First-principles data

* Co2CuAl2 in P3m1: GGA-PBEsol (remark: doubtful) N(E) within ~0.2 eV of E_F 0.741 states/eV per atom
* anticotunnite Na2S: MACE-MPA-0+D3(BJ) (machine-learned potential) ΔE relative to Fm-3m 20.22 meV per atom
* Al3BN2As2 in Pmm2: SevenNet-0 (machine-learned potential) (remark: doubtful: it relaxed to a cell whose proportions differ from the given one's by over 8%) Voigt–Reuss–Hill shear modulus 35.94 GPa, VRH Young's modulus 97.73 GPa
* TaMoC2 in R-3m, (10-10) in-plane biaxial strain of +3.6%, no out-of-plane cell relaxation: GGA-PBEsol computed bandgap 0.00 eV
* Sn4AsF4Cl in Cm: rev-vdW-DF2 minimum first-shell distance around As 2.684 angstrom, distance from arsenic to the furthest atom in its first coordination sphere 2.810 angstrom
* LiGaO2 in P4_12_12: HSE06@PBE computed smallest valence-to-conduction band gap at the same k-point 5.051 eV; vs observed: LiGaO2 (Pna21): band gap 5.6 eV (powder, optical band gap)
* ZrMoSi4 in Cmme: GGA-PBE N(E) within ~0.4 eV of E_F 0.301 states/eV per atom
* rocksalt ScN in Fm-3m, under uniaxial strain of +1% in the [001] direction: optB88-vdW (remark: without LO-TO splitting) highest-frequency Γ mode without LO–TO splitting 289 1/cm; vs observed: ScN (Fm-3m): highest zone-centre phonon 340.7 cm⁻¹ (film, spectroscopic ellipsometry)